{"formula": "SrNiSn3", "sg": "I4mm", "xc": "PBE", "average volume per atom [A^3/atom]": 25.2, "experiment": "volume = 24.44 Å³/atom (diffraction)"}
{"formula": "Pd2SbSm5", "sg": "I4/mcm, no. 140", "xc": "r²SCAN", "remark": "4f levels left out", "computed E_gap [eV]": 0.00}
{"formula": "La2Rh3Si3Sr", "sg": "Pmmn, no. 59", "xc": "r2SCAN+rVV10", "ΔH_f [eV per atom]": -0.93}
{"formula": "GaP3Sr3", "sg": "Cmce, no. 64", "xc": "r2SCAN+rVV10", "ΔH_f [eV per atom]": -1.20}
{"formula": "B4LaRu4", "sg": "P4_2/n, no. 86", "xc": "PBE", "density [g/cc]": 8.45, "ΔE vs. competing phases [meV/atom]": -41, "E_coh per atom [eV per atom]": 6.72, "total density of states (TDOS) at E_F [per eV per atom]": 0.79}
{"formula": "V2RhIr", "sg": "Amm2", "xc": "r²SCAN", "remark": "the magnetic order is undecided", "net magnetization [μB per atom]": 0.00}
{"formula": "GeScTh", "sg": "I4/mmm, no. 139", "case": "(112) facet", "xc": "r²SCAN", "work function [eV]": 3.49}
{"formula": "BGaOs2", "sg": "Amm2, no. 38", "xc": "r²SCAN", "net magnetization [μB per atom]": 0.00}